First-principles data

With PBEsol, we obtain for monoclinic Cr-Mo-Rh-Pt compound Cr2MoRh6Pt3 in C2/m a νH of 0.254, a polycrystalline longitudinal sound velocity of 5.935 km/s, a polycrystalline transverse sound velocity of 3.406 km/s and a Debye temperature from elastic constants of 469.9 K. With PBEsol, we obtain for orthorhombic Pt-Ag compound Pt5Ag in Cmmm a bulk elastic modulus of 255 GPa. Calculations on CaLiIn5 in P4/mmm with rSCAN yield a theoretical band-gap energy of 0.00 eV. Calculations on rhombohedral gold aluminum sulfide AuAlS2 in R-3m with r2SCAN yield a static dielectric constant of 9.7. With HSE06, we obtain for rhombohedral LuAgSeTe in R-3m an average electron effective mass of 0.46 mₑ. With r2SCAN, we obtain for tetragonal strontium zinc gallium silicide SrZn2GaSi in I4mm (uniaxially strained by +0.8% along [100]) a unit cell dimension c of 10.65 Å, a density of 5.376 g cm⁻³, a ⟨dNN⟩ of 2.671 Å, a d_min(Ga–first shell) of 2.483 Å, a maximum distance from Ga to its first-shell neighbors of 2.588 Å and a mean transverse strain ε_trans of -0.167 %. Calculations on monoclinic Ge2C3 in C2/m with r2SCAN yield a cell volume per atom of 10.9 Å³ per atom. With SevenNet-l3i5 (machine-learned potential), we obtain for monoclinic lutetium scandium sulfide LuSc2S4 in C2/m a cell volume per atom of 21.3 Å³ per atom. Calculations on hexagonal cesium beryllium arsenide CsBeAs in P6_3/mmc with PBEsol (remark: doubtful) yield a static dielectric constant of 13.1. Calculations on orthorhombic K3Na6As2P in Immm with PBEsol yield a cell volume per atom of 24.1 Å³ per atom. With HSE06+BSE, we obtain for CuBC4N4 in P-43m (-2.4% biaxial strain in the (111) plane) a binding energy E_bind of the lowest momentum-direct exciton of 1.508 eV, a lowest bright exciton energy of 3.493 eV and a refractive index at 589 nm including excitonic effects of 1.973. With PBEsol, we obtain for tetragonal gallium arsenate (GaAsO4) in I-4 a min. optical phonon freq. at Γ (imag. as negative) of 133.8 cm⁻¹, a mean clamped-ion dielectric constant of 2.789, a n∞ (orientational average) of 1.670 and a birefringence Δn (ne − no) of 0.014. With PET-OMat-S (machine-learned potential), we obtain for monoclinic silver mercury indium sulfide AgHgInS3 in Cm a cell volume per atom of 25.8 Å³ per atom. Calculations on orthorhombic lithium tetrafluoroborate (LiBF4) in Cmcm with r2SCAN+D3(BJ)-ATM yield a cell volume per atom of 10.1 Å³ per atom. In experiments on LiBF4 (P3121), the volume is 12.67 Å³/atom (200 K, diffraction). With HSE06, we obtain for hexagonal niobium monosulfide (NbS) in P-6m2 (under biaxial strain of -1% in the (10-10) plane) a cell volume per atom of 15.1 Å³ per atom. Measurements on unstrained NbS (P-6m2) find a volume of 15.55 Å³/atom (diffraction). Calculations on triclinic ordered NaAlSe1.5S0.5 in P1 with r2SCAN yield an average electron effective mass of 0.25 mₑ. With AM05, we obtain for Cu2CdSiS2Te2 in Fmm2 (at 2 GPa) a theoretical band-gap energy of 0.40 eV. With r2SCAN, we obtain for Ca4BiTe2Br in I4/mmm an E_form of -1.75 eV/atom. Calculations on monoclinic AlB5Sb5As in Pm with HSE06 yield a cell volume per atom of 18.8 Å³ per atom. With TASK, we obtain for monoclinic strontium arsenide SrAs2 in P2_1/m a mean density of states in a window of roughly ±0.2 eV centred on EF of 0.029 states/eV per atom. With r2SCAN, we obtain for SrZnAg in P-6m2 a phonon resistivity ρph perpendicular to c at T = 300 K of 12.45 uOhm cm, a c-axis electron-phonon resistivity at 300 K of 23.07 uOhm cm, an electron-phonon coupling constant λ of 0.398 and an electronic mean free path at T = 300 K of 9.559 nm. With r2SCAN, we obtain for tetragonal Ti-Ag compound Ti2Ag in I4/mmm (uniaxially strained by -0.5% along [001]) a mean transverse strain ε_trans of 0.219 %. With LAK, we obtain for rhombohedral La-Cu-Ga compound LaCuGa2 in R-3m (remark: doubtful: it includes the strain energy of another functional's geometry) an E_form of -0.54 eV/atom. Calculations on MgPdZn2 in I4/mmm with PBEsol yield a directionally averaged resistivity–mean free path product of 12.04 10⁻¹⁶ Ω m², a resistivity–mean free path product in the basal plane of 10.56 10⁻¹⁶ Ω m², a ρ × λ parallel to the c axis of 16.77 10⁻¹⁶ Ω m² and a νH of 0.325. With r2SCAN, we obtain for NbZrTa2Si2 in Fmm2 (on the lattice of HfZrTa2Si2) an intrinsic resistivity at 300 K of 39.6 uOhm cm. Calculations on tetragonal Sr-La-Cu compound Sr2LaCu in P4mm (fixed Ca2LaCu cell) with r2SCAN (remark: doubtful) yield an intrinsic resistivity at 300 K of 168.0 uOhm cm. Calculations on hexagonal rubidium aluminum silicide RbAlSi in P6_3/mmc with PET-OMAD-S (machine-learned potential) yield a min. optical phonon freq. at Γ (imag. as negative) of 58.80 cm⁻¹. Calculations on orthorhombic calcium tin selenide CaSn2Se3 in Immm with PBEsol yield a polycrystalline transverse sound velocity of 2.338 km/s and a Debye temperature from elastic constants of 260.4 K. Calculations on tetragonal Mo-Au compound Mo3Au2 in I4/mmm with PBEsol yield an elastic constant C33 of 305.8 GPa, an elastic constant C44 of 99.26 GPa and a νH of 0.367. Calculations on BaCaTiSnO6 in F-43m with vdW-DF2 yield a largest normal-mode wavenumber at the simulation cell's Brillouin-zone center of 732.7 cm⁻¹. Calculations on trigonal MgZrTeO6 in P312 with PBEsol (remark: without LO-TO splitting) yield a maximum zone-center phonon frequency (no LO-TO splitting) of 652 cm⁻¹. With r2SCAN, we obtain for orthorhombic W-Cu-Pd compound W2CuPd3 in Pmm2 (fixed W2PtPd3 cell) a mean density of states in a window of roughly ±0.2 eV centred on EF of 0.551 states/eV per atom.